Simulation summary

Within PBE+D3, a two-dimensional (2D) nanosheet of PbHgSeTe [P6₃mc] (1 monolayer) (remark: doubtful) is found to have an ionization potential of 5.74 eV.
The (001) facet of tetrarooseveltite (BiAsO₄) (d_slab = 8.7 Å) was studied in PBE+D3, where its ionization potential equals 6.86 eV.
Within PBEsol, the (010) facet of Ta₂O₅ [Pmmn] (d_slab = 19.7 Å) is found to have an ionization potential of 5.71 eV.
Within r2SCAN, the (100) facet of InGa₂P₃ [Imm2] (d_slab = 7.9 Å) is found to have an ionization potential of 5.57 eV.
Within LDA, the (10-10) surface of Cu2InAlO4 [P-3m1] (13.3 Å film) is found to have an ionization potential of 5.29 eV.
Measurements on In2O3 (Ia-3) find an ionisation energy of 8.15 eV. The (0001) facet of corundum-type In₂O₃ [R3̄c] (d_slab = 4.8 Å) was studied in PBEsol, where its ionization potential equals 5.61 eV.
The (112̄0) facet of Li₂NbBiO₆ [R3̄] (d_slab = 10.5 Å) was studied in PBE, where its ionization potential equals 7.12 eV.
Within PBEsol, the (010) facet of Cu₂GeSe₃ [Cc] (d_slab = 17.6 Å) is found to have an ionization potential of 4.84 eV.
The (001) facet of monoclinic ZrO₂ (d_slab = 7.8 Å) was studied in HSE06@PBE, where its ionization potential equals 8.37 eV.
A two-dimensional (2D) nanosheet of WMoTe₄ [Pmma] (2 monolayers) was studied in PBE0@PBE, where its ionization potential equals 5.20 eV.
Experimentally, PbS (Fm-3m) has an ionisation energy of 5 eV (photoemission threshold). The (001) facet of galena (PbS) [Fm3̄m] (d_slab = 14.8 Å) was studied in LDA, where its ionization potential equals 4.60 eV.
Within HSE06@PBE, the (100) surface of SnCd2F6 [I4/mmm] (7.9 Å film) is found to have an ionization potential of 6.50 eV.
Within HSE06@PBE, the (112̄0) facet of NaTaN₂ [R3̄m] (d_slab = 6.2 Å) is found to have an ionization potential of 4.61 eV.
A sheet of GeSb2SeTe3 [R3m] (1 layer) was studied in rev-vdW-DF2 (remark: doubtful), where its ionization potential equals 5.37 eV.
Within optB88-vdW, the (010) facet of Ge₂Sb₂Te₅ [Cm] (d_slab = 12.0 Å) is found to have an ionization potential of 4.53 eV.
The (010) facet of InGaAl₂P₄ [Cm] (d_slab = 5.9 Å) was studied in LAK, where its ionization potential equals 5.80 eV.
Experiment gives PbTe (Fm-3m) an ionisation energy of 5 eV (photoemission threshold). The (110) facet of rock-salt PbTe (d_slab = 11.5 Å) was studied in PBE, where its ionization potential equals 4.47 eV.
The (010) facet of AlNbO₄ [Pnc2] (d_slab = 9.2 Å) was studied in r2SCAN, where its ionization potential equals 7.63 eV.
Within HSE06@PBE, the (100) facet of GaAl₂N₃ [Cmc2₁] (d_slab = 9.4 Å) is found to have an ionization potential of 6.78 eV.
A two-dimensional (2D) nanosheet of In₅GaTe₆ was studied in PBE+rVV10L, where its ionization potential equals 5.41 eV.
A thin film exposing the (110) face of NaCl (approximately 8 Å thick, with Ag on the outermost Na sites) was studied in PBE, where its ionization potential equals 6.61 eV.
Within rev-vdW-DF2, a two-dimensional (2D) nanosheet of GeBi₂Te₄ [R3̄m] (2 monolayers) is found to have an ionization potential of 5.03 eV.
The (11-20) surface of InAl4Sb5 [R3m] (4.5 Å film) was studied in PBE, where its ionization potential equals 5.06 eV.
Measurements on the (110) surface of GaP (F-43m) find an ionisation energy of 6.01 eV ((110) face). The (110) facet of GaP (d_slab = 9.6 Å) was studied in PBE+D3(BJ), where its ionization potential equals 5.33 eV.
Within WC, the (010) facet of Ga₂Al₂P₃As [Cm] (d_slab = 9.8 Å) is found to have an ionization potential of 5.38 eV.
The (010) facet of BiInS₃ [P2₁/m] (d_slab = 3.9 Å) was studied in HSE06@PBE, where its ionization potential equals 6.47 eV.
The (010) facet of GeSi₅ [Imm2] (17.4 Å layer with hydrogen surface passivation) was studied in HSE06@PBE, where its ionization potential equals 4.88 eV.
Within PBE+D3, the (010) facet of Li₂GaAlO₄ [C2/m] (d_slab = 7.1 Å) is found to have an ionization potential of 5.76 eV.
Within PBE, the (112̄0) facet of RbKGeF₆ [P3m1] (d_slab = 11.7 Å) is found to have an ionization potential of 7.85 eV.
The (10-10) surface of 4H-SiC [P63mc] (5.3 Å film, hydrogen-capped) was studied in HSE06@PBE, where its ionization potential equals 5.73 eV.
Within AM05, a thin film exposing the (110) face of CsI (approximately 11 Å thick, with Rb on the outermost Cs sites) is found to have an ionization potential of 4.93 eV.
The (0001) facet of hexagonal Na₃Bi [P6₃/mmc] (d_slab = 4.8 Å) was studied in r2SCAN, where its ionization potential equals 2.81 eV.